With MACE-MPA-0 (machine-learned potential), we obtain for BaSnHf2O6 (space group P4/mmm) an average volume per atom of 14.6 Å³/atom.
Calculations on zincblende BSb with DFT (PBEsol) yield an average volume per atom of 17.8 Å³/atom.
With DFT (PBEsol), we obtain for Ru4GeSi3 (space group R3) (-2.4% uniaxial strain along [0001]) an average volume per atom of 13.0 Å³/atom.
With AM05, we obtain for 2H delafossite CuInO$_2$ (uniaxial strain ∥ [0001]: +2%) an average volume per atom of 13.7 Å³/atom. Measurements on unstrained CuInO2 (R-3m) find a volume of 13.60 Å³/atom (diffraction).
With DFT (PBE), we obtain for Pb$_3$CdSn$_2$Te$_6$ (space group Amm2, no. 38) (-1% equibiaxial strain in (100)) an average volume per atom of 32.8 Å³/atom.
Calculations on Sr$_2$TiSnO$_6$ (space group I4/m, no. 87) with optB88-vdW yield an average volume per atom of 13.0 Å³/atom.
Calculations on D022-TiGa$_3$ (space group I4/mmm, no. 139) (uniaxial strain ∥ [110]: -1%) with DFT (PBE) yield an average volume per atom of 15.8 Å³/atom. When unstrained TiGa3 (I4/mmm) is measured, the volume is 15.67 Å³/atom (diffraction).
Calculations on β-MoSi2 (space group P6222) with DFT (PBE) yield an average volume per atom of 13.5 Å³/atom. Experimentally, MoSi2 (I4/mmm) has a volume of 13.42 Å³/atom (diffraction).
Calculations on zincblende InSb (space group F$\bar{4}$3m, no. 216) (uniaxial strain ∥ [110]: +2%) with DFT (PBE) yield an average volume per atom of 36.9 Å³/atom. Experiment gives unstrained InSb (F-43m) a volume of 34.12 Å³/atom (diffraction).
Calculations on ZrNbTi$_2$Si$_4$ (space group Pmmm, no. 47) with PET-OMat-S (machine-learned potential) yield an average volume per atom of 16.0 Å³/atom.
Calculations on Li$_7$TaO$_6$ (space group R3, no. 146) (uniaxial strain ∥ [0001]: -1.5%) with DFT-LDA yield an average volume per atom of 8.8 Å³/atom.
Calculations on hexagonal CdS (uniaxial strain ∥ [0001]: -2.4%) with PBE+D3 yield an average volume per atom of 25.0 Å³/atom. In experiments on unstrained CdS (P63mc), the volume is 25.12 Å³/atom (diffraction).